* Cs2SnBr4I2 (I4/mmm), (100) slab, t_film = 7.9 Å: HISS calculated energy band gap 2.7 eV [experimental value: Cs2SnBr4I2 (alloy, Fm-3m): band gap 1.63 eV (film, from diffuse reflectance spectra)]
* Cu3AsTe4 (I-42m), Bi-on-As substitution, 1 out of 4: r2SCAN+SOC density of states within about 0.4 eV of the Fermi energy 0.403 states/eV per atom
* La3Zn2 (I4/mmm), (001) slab, t_film = 9.5 Å: LDA workfunction 2.9 eV
* VCr3 (Cmcm), (010) slab, t_film = 8.0 Å: r2SCAN mean NN distance 2.404 Å, vertical distance between the film's topmost and bottommost nuclei 6.064 Å, minimum distance between any two atoms 2.377 Å
* Cs2NaScH6 (Fm-3m), (110) slab, t_film = 9.4 Å: N12-SX E_vac − E_CBM 1.5 eV
* Mn4Co3 (R-3), neutral antisite Mn on the Co sublattice, 28-atom host supercell: r2SCAN average outward breathing displacement of the defect's nearest neighbours 0.079 Å, max. displacement of host atoms 0.106 Å
* Hf4AuC2P (P-6m2): PBEsol (remark: without LO-TO splitting) highest phonon wavenumber at q = 0 (without LO–TO splitting) 540 cm⁻¹
* La4FeCo3Sn4N4 (I-42m): PBEsol mass per unit volume 7.739 g/cc, mean NN distance 2.291 Å, a 5.431 Å, c-axis lattice parameter 19.19 Å, mean nearest-neighbour (NN) distance of cobalt for a coordination number of 8 2.589 Å, mean nearest-neighbour (NN) distance of iron for a coordination number of 8 2.619 Å
* Cr4N (Fdd2), (010) surface, 6.9 Å film: EV93 density of states within about 0.2 eV of the Fermi energy 0.967 states/eV per atom
* La2NiGa6 (Fm-3m), (111) slab, t_film = 20.4 Å: r2SCAN workfunction 4.0 eV
* InGa3NAs3 (Pm), neutral As vacancy (next to 2 Ga and 2 In), 32-atom simulation cell, with respect to the elemental phases: PET-MAD-S 1.6 (machine-learned potential) E_f 1.2 eV
* CsRb2MgBr5 (Immm): PBEsol (remark: doubtful) hole effective mass m_h* harmonically averaged over directions 1.954 m_e
* Ir8Pd (I4/mmm): PET-MAD-S 1.6 (machine-learned potential) wavenumber of the lowest-lying optical phonon at the Brillouin zone centre (negative if imaginary) 97.12 cm⁻¹
* Ca4MgZn3 (I4/mmm): MACE-MPA-0 (machine-learned potential) incompressibility 27 GPa
* Zr6CuGa2 (P-62m): vdW-DF2 density of states within about 0.4 eV of the Fermi energy 1.198 states/eV per atom
* TaIr (Pmma), As substituting for Ir (site 1 of 2), 1 in 12: r2SCAN+D3(BJ)+SOC density of states within about 0.4 eV of the Fermi energy 0.701 states/eV per atom
* CsNa2H3 (Immm), (010) slab, t_film = 9.5 Å: PBEsol calculated energy band gap 3.1 eV
* WTiSn2S8 (C2/m), neutral antisite S on the Sn sublattice, 24-atom host supercell: HSE06 (remark: doubtful: the cell's symmetry or starting geometry may have kept it from a lower structure) density of states within about 0.4 eV of the Fermi energy 0.229 states/eV per atom
* La9Ga4 (I4/m), (101) slab, t_film = 9.3 Å: optB88-vdW density of states within about 0.2 eV of the Fermi energy 1.166 states/eV per atom
* Ta3Mo5 (R3m): r2SCAN density of states within about 0.4 eV of the Fermi energy 0.567 states/eV per atom
* Hf4ZrSe5Te5 (P3m1), neutral Se vacancy (site 3 of 5), 45-atom host supercell: LDA density of states within about 0.4 eV of the Fermi energy 0.340 states/eV per atom
* Ca2AuCuP2 (P-6m2): HISS (remark: doubtful: the average over energy may be far from the value at the Fermi level itself, and can even change the other way) density of states within about 0.4 eV of the Fermi energy 0.092 states/eV per atom
* AlB2-type TaB2 (P6/mmm), Te substituting for B, 1 in 16: LDA density of states within about 0.4 eV of the Fermi energy 0.335 states/eV per atom
* Fe4CoSb4 (I4/m): r2SCAN density of states within about 0.4 eV of the Fermi energy 0.620 states/eV per atom, degree of spin polarisation around E_F -34.76 %, maximum spin magnetic moment on a single atom 2.543 Bohr magnetons